Computed values

| formula | symmetry | system | method | remark | result | measured |
|---|---|---|---|---|---|---|
| Cu3Au-type LiAu3 | - | - | r2SCAN | - | density 15.23 g/cm³; energy above competing phases -24 meV/atom; cohesive energy 3.30 eV/atom; states at Fermi level 0.28 per eV per atom | - |
| anatase (TiO2) | - | temperature: 300 | r2SCAN | - | lattice thermal conductivity in its best direction at 300 K by the Boltzmann equation in r2SCAN 11.96 W/(m K); lattice thermal conductivity in its worst direction at 300 K by the Boltzmann equation in r2SCAN 7.21 W/(m K); ratio of the best direction's lattice thermal conductivity to the worst's at 300 K by the Boltzmann equation in r2SCAN 1.66; mean lattice thermal conductivity with one isotope of each element at 300 K by the Boltzmann equation in r2SCAN 10.41 W/(m K); mean width of the phonons, as a share of their frequency, at 300 K by the Boltzmann equation in r2SCAN 3.8 %; free path beyond which half of the heat is carried at 300 K by the Boltzmann equation in r2SCAN 25.3 nm | - |
| LiCu2VS4 | P-42m | temperature: 300 | Boltzmann equation in PET-MAD, on a structure that the potential relaxed and DFT didn't | - | share of the lattice thermal conductivity that is tunnelling between modes at 300 K by the Boltzmann equation in a learned potential 2 %; share of the heat-carrying phonons' scattering that is by four-phonon collisions at 300 K by the Boltzmann equation in a learned potential 13 %; free path beyond which half of the heat is carried at 300 K by the Boltzmann equation in a learned potential 51.6 nm | - |
| Nd2TiS5 | Pbam | - | r2SCAN | 4f moments left out | net magnetic moment 0.00 μB per atom | - |
| BaAgP3O9 | P-6c2 | - | r²SCAN+rVV10 | - | volume 15.3 Å³ per atom | BaAgP3O9 (P212121): volume 14.38 Å³/atom (diffraction) |
| Ni2CoMnO6 | R3 | - | r²SCAN+U | - | net magnetic moment 0.20 μB per atom | - |
| gamma-Ag3SI | - | - | r2SCAN | - | static dielectric constant 14.2 | - |
| CrP4 | C2/c | - | r2SCAN | - | density 3.75 g/cm³; cohesive energy 3.72 eV/atom; states at Fermi level 0.18 per eV per atom | - |